Na2Co12Si7 [P-6] by r2SCAN => mean atomic volume 12.2 Å³ per atom
rutile-type MnF₂ by Boltzmann equation in r2SCAN+U => proportion of κ_lat due to intermode phonon tunnelling at 300 K (Boltzmann transport, r²SCAN+U) 4.96 %, mean fractional phonon linewidth ⟨Γ/ω⟩ at T = 300 K from r²SCAN+U 3.3 %
rhombohedral CdAl₄P₄Se [#160] by r2SCANh, of the electrons alone, at long wavelengths => birefringence δ 0.062, RI 2.636
tetragonal Zr₂Ga [#140] by r2SCAN => formation energy -0.53 eV per atom [experiment: formation enthalpy = -160.2 kJ/mol (powder, high-temperature direct synthesis calorimetry)]
trigonal BaSb₂O₆ [#162] by BSE on r2SCAN => X-ray linear dichroism (XLD) at the oxygen K edge 2.24 Mb, BSE depth of the lowest-energy O K-edge XAS peak below the CBM 0.8 eV
anti-ThCr2Si2-type Er2BiO2 [I4/mmm] by r2SCAN => formation energy -3.00 eV per atom
rhombohedral Sc₇NCl₁₂ [#148] by Meep, on r2SCAN => extinction ratio of the wire-grid polariser at a wavelength of 248 nm 3.3 dB, 248 nm transmittance as a wire-grid polarizer 87 %
cubic Sr₂Si, temperature: 900, bands: hse06, carriers: electrons, doping: 19 by AMSET without the carriers' screening of phonons (r2SCAN's bands fitted to HSE06's, with spin-orbit coupling) => n-type Seebeck coefficient S (10¹⁹ cm⁻³, 900 K, AMSET) -405 μV K⁻¹, maximum n-type power factor at 900 K (AMSET) 14.3 μW/(cm K²), (S²σ)_max along the best-performing axis (n-type, T = 900 K, AMSET) 14.3 μW/(cm K²), AMSET peak σS² along the most favourable axis divided by σS² along the least favourable axis at equal n-type doping and 900 K 1.0, peak dimensionless figure of merit for electron carriers at 900 K with an assumed phonon thermal conductivity κph 0.78